Computed values

## Cs2HgSn3Se8 (space group P212121), lattice parameters and atomic positions from r2SCAN+rVV10
G0W0 from r²SCAN, plus r²SCAN's shift by spin-orbit coupling results
calculated minimum direct band gap: 2.19 eV
observed: band gap 1.96 eV (orthorhombic)

## sodium indate (NaInO2) (space group R-3m), at the r2SCAN geometry
HSE06 with spin-orbit coupling results
calculated minimum direct band gap: 3.67 eV
observed: band gap 3.9 eV (rhombohedral delafossite, powder, diffuse reflectance spectroscopy)

## NaSc(SeO3)2 (space group Pnma)
HSE06 hybrid DFT results
calculated minimum direct band gap: 5.52 eV
observed: optical gap 5.5 eV (298 K, UV-vis diffuse reflectance)

## chalcopyrite zinc tin phosphide (space group I-42d)
HSE06 hybrid DFT results
calculated minimum direct band gap: 1.69 eV
observed: band gap 1.66 eV (chalcopyrite, at Γ)

## rock-salt sodium fluoride
HSE06 hybrid DFT results
calculated minimum direct band gap: 8.42 eV
observed: band gap 11.5 eV

## monoclinic boron sulfide
revPBE+D3 results
calculated minimum direct band gap: 2.28 eV

## orthorhombic perovskite lanthanum gallate, at the r2SCAN geometry
DD-r²SCANH with spin-orbit coupling results
calculated minimum direct band gap: 6.45 eV
observed: band gap 4.4 eV (orthorhombic perovskite)

## Na2ZnGe2S6 (space group Cc), at the r2SCAN geometry
G0W0 from PBE results
calculated minimum direct band gap: 3.90 eV
observed: band gap 3.25 eV

## Ba3InS4Cl (space group I4/mcm)
PBE0 results
calculated minimum direct band gap: 4.71 eV

## cubic GaV4S8
r²SCANh results
calculated minimum direct band gap: 1.11 eV
observed: band gap 0.26 eV (cubic lacunar spinel, single crystal, 300 K, infrared reflectivity)

## Ba3MgNb2O9 (space group P-3m1)
r²SCANh results
calculated minimum direct band gap: 4.35 eV

## nine-layer rhombohedral barium ruthenate
PBE0 results
calculated minimum direct band gap: 1.76 eV

## BaCu2GeS4 (space group P3121)
r²SCAN0 results
calculated minimum direct band gap: 3.53 eV
observed: band gap 2.47 eV (powder)

## inverse spinel cobalt gallate (space group Imma)
HSE06+D3 results
calculated minimum direct band gap: 2.71 eV

## wurtz-stannite AgCd2GaS4, at the r2SCAN geometry
DD-r²SCANH with spin-orbit coupling results
calculated minimum direct band gap: 2.67 eV
observed: band gap 2.15 eV (300 K)

## gallium antimonide (GaSb), lattice parameters and atomic positions from r2SCAN+rVV10
r²SCAN0 results
calculated minimum direct band gap: 1.64 eV
observed: band gap 0.73 eV (zinc blende, 300 K, direct)